DFT results

Compound  Symmetry  System  Functional  Result  experimental value
C4H3BrN2  P21/c  -  rVV10  unit-cell edge length a 6.056 Å; lattice constant b 12.61 Å; c lattice constant 7.170 Å; density ρ 2.186 g cm⁻³; average nearest-neighbor distance 1.255 Å; conventional unit-cell parameter β 118.0 deg  a = 6.137 Å (single crystal, 193 K, single-crystal X-ray diffraction, on the paper's own axes)
SnTeS4  P-1  +1% (100) biaxial strain  r2SCAN+D3(BJ)  unit-cell edge length a 8.200 Å; lattice constant b 8.347 Å; c lattice constant 9.874 Å; density ρ 4.263 g cm⁻³; average nearest-neighbor distance 2.536 Å; shortest bond length from Te to its first coordination sphere 2.492 Å  -